Computed values

CTi<sub>2</sub> (space group #164) by DFT-HSE06 -> volume 13.1 Å³/atom
rhombohedral HfTiZrS₃Se₃ (space group R3, rhombohedral) by rev-vdW-DF2 -> volume 22.5 Å³/atom
AgPO<sub>3</sub> (space group #148) by DFT-PBEsol -> volume 10.5 Å³/atom [measured: AgPO3 (P21/c): volume 13.11 Å³/atom (diffraction)]
δ-WN, +4.5% uniaxial strain along [0001] by DFT-PBEsol -> volume 10.3 Å³/atom [measured: unstrained WN (P-6m2): volume 10.23 Å³/atom (diffraction)]
ScPtPdCu (space group Pmmm) by DFT-PBEsol -> volume 14.7 Å³/atom
Ca<sub>3</sub>FeNb<sub>2</sub>O<sub>9</sub> (space group #164) by DFT-r2SCAN -> volume 12.4 Å³/atom
Ti<sub>5</sub>Ge (space group #189) by DFT-PBEsol -> volume 16.0 Å³/atom
HfGe<sub>2</sub>Si<sub>3</sub>N<sub>8</sub> (space group #9) by DFT-PBEsol -> volume 12.1 Å³/atom
LaCdPS (space group #166) by DFT-r2SCAN -> volume 25.1 Å³/atom
Zr4TiTaN6 (space group Amm2) by DFT-PBEsol -> volume 11.2 Å³/atom
NpOs2Si2 (space group I4/mmm) by PET-OMat-S (machine-learned potential) -> volume 16.8 Å³/atom
In<sub>2</sub>Ga<sub>5</sub>P<sub>5</sub>Sb<sub>2</sub> (space group #160), at 1.5 GPa by SG4 -> volume 23.3 Å³/atom
HfZrTi<sub>2</sub>Ni<sub>4</sub>Si<sub>4</sub> (space group #8), +2.4% uniaxial strain along [100] by DFT-r2SCAN -> volume 14.5 Å³/atom
CaRhCoP2 (space group I-4m2), +0.75% biaxial strain in the (100) plane by DFT-PBEsol -> volume 14.6 Å³/atom
Sc<sub>2</sub>SiSe (space group #63) by PET-MAD-S 1.6 (machine-learned potential) -> volume 19.1 Å³/atom
In<sub>2</sub>AlSe<sub>4</sub> (space group #82), -0.75% biaxial strain in the (001) plane by DFT-r2SCAN -> volume 29.2 Å³/atom
Sn<sub>4</sub>TeS<sub>7</sub> (space group #156), +3% biaxial strain in the (0001) plane by MACE-MPA-0+D3(BJ) (machine-learned potential) -> volume 24.3 Å³/atom
NbWMn4 (space group P-3m1), +2% biaxial strain in the (0001) plane by DFT-r2SCAN -> volume 12.8 Å³/atom
AgCd2AlS4 (space group I-42m) by DFT-r2SCAN -> volume 23.3 Å³/atom
Sr<sub>2</sub>N (space group #166) by rev-vdW-DF2 -> volume 28.9 Å³/atom
C2H2N2O (space group Pnma) by r2SCAN+D3(BJ)-ATM -> volume 10.9 Å³/atom
CdGa4Sb4Se (space group R3m), +1.6% biaxial strain in the (0001) plane by DFT-PBEsol -> volume 29.2 Å³/atom
FeB (space group #187), +1.5% uniaxial strain along [1-100] by DFT-PBEsol -> volume 8.0 Å³/atom [measured: unstrained FeB (Pnma): volume 8.23 Å³/atom (300 K, diffraction)]
ZrIr<sub>2</sub>Si (space group #63), -1.5% biaxial strain in the (010) plane by PET-OMat-S (machine-learned potential) -> volume 15.5 Å³/atom